Task: estimate the r2SCAN+rVV10 result for rhombohedral Rb$_2$CdSnBr$_6$ in R$\bar{3}$, no. 148.
Answer: V/N 34.4 Å³/atom

Task: estimate the DFT (r2SCAN) result for RbBi(SCN)4 in P21212.
Answer: V/N 20.7 Å³/atom
When it is measured, the volume is 20.02 Å³/atom (diffraction).

Task: estimate the r2SCAN+U result for monoclinic La$_2$CoRuO$_6$ in P2$_1$/c, no. 14.
Answer: V/N 12.5 Å³/atom

Q: What does r2SCAN+rVV10 give for monoclinic VTe$_2$ in C2/m, no. 12?
A: The V/N is 25.8 Å³/atom.

Task: estimate the r2SCAN+rVV10 result for tetragonal Ag$_2$CuBr$_4$ in I$\bar{4}$2m, no. 121.
Answer: V/N 26.3 Å³/atom

Task: estimate the DFT (r2SCAN) result for trigonal BaCaOsO$_6$ in P312, no. 149.
Answer: V/N 16.5 Å³/atom

Task: estimate the DFT (r2SCAN) result for orthorhombic Bi$_2$TaO$_5$F in Pca2$_1$, no. 29.
Answer: V/N 13.6 Å³/atom

Q: What does DFT (r2SCAN) give for SrRhPtSi2 in I-4m2?
A: The V/N is 17.9 Å³/atom.

Task: estimate the DFT (r2SCAN) result for orthorhombic WMoIrPt in Pmmm, no. 47.
Answer: V/N 15.0 Å³/atom

Q: What does DFT (r2SCAN) give for orthorhombic Ti$_5$Rh$_2$In$_4$ in Pbam, no. 55?
A: The V/N is 17.8 Å³/atom.

Task: estimate the r2SCAN+U result for K2MnW3O12 in R-3m.
Answer: V/N 14.4 Å³/atom

Q: What does r2SCAN+rVV10 give for RbKNa2I4 in P2/m?
A: The V/N is 38.9 Å³/atom.

Q: What does DFT (r2SCAN) give for Na2HoMoO4(PO4) in Ibca?
A: The V/N is 14.2 Å³/atom.

Task: estimate the DFT (r2SCAN) result for Ca4Pt3Au in Pmm2.
Answer: V/N 23.3 Å³/atom

Q: What does DFT (r2SCAN) give for orthorhombic Sr$_2$Zn$_5$Si in Cmcm, no. 63?
A: The V/N is 20.9 Å³/atom.

Task: estimate the r2SCAN+rVV10 result for C5H11NO2S in C2/c.
Answer: V/N 8.6 Å³/atom
Experimentally, it has a volume of 9.06 Å³/atom (105 K, diffraction).

Q: What does DFT (r2SCAN) give for trigonal Ti$_3$VC$_2$Sb$_2$ in P3m1, no. 156?
A: The V/N is 14.5 Å³/atom.

Q: What does DFT (r2SCAN) give for Rb2TaOF5 in I4mm?
A: The V/N is 18.9 Å³/atom.

Q: What does r2SCAN+U give for orthorhombic Sr$_2$La$_2$CuMnO$_8$ in Pmmm, no. 47?
A: The V/N is 13.2 Å³/atom.

Q: What does r2SCAN+rVV10 give for triclinic C$_{15}$H$_{19}$ClN$_2$Pd in P$\bar{1}$, no. 2?
A: The V/N is 9.4 Å³/atom.

Task: estimate the r2SCAN+rVV10 result for rhombohedral Ta$_3$NbTe$_8$ in R$\bar{3}$m, no. 166.
Answer: V/N 27.6 Å³/atom

Task: estimate the r2SCAN+rVV10 result for CsCe2CuTeSe3 in Cmcm.
Answer: V/N 30.8 Å³/atom

Q: What does DFT (r2SCAN) give for tetragonal RbYS$_4$ in P4/nbm, no. 125?
A: The V/N is 24.4 Å³/atom.

Task: estimate the DFT (r2SCAN) result for monoclinic MgCoZn$_{12}$ in C2/m, no. 12.
Answer: V/N 14.2 Å³/atom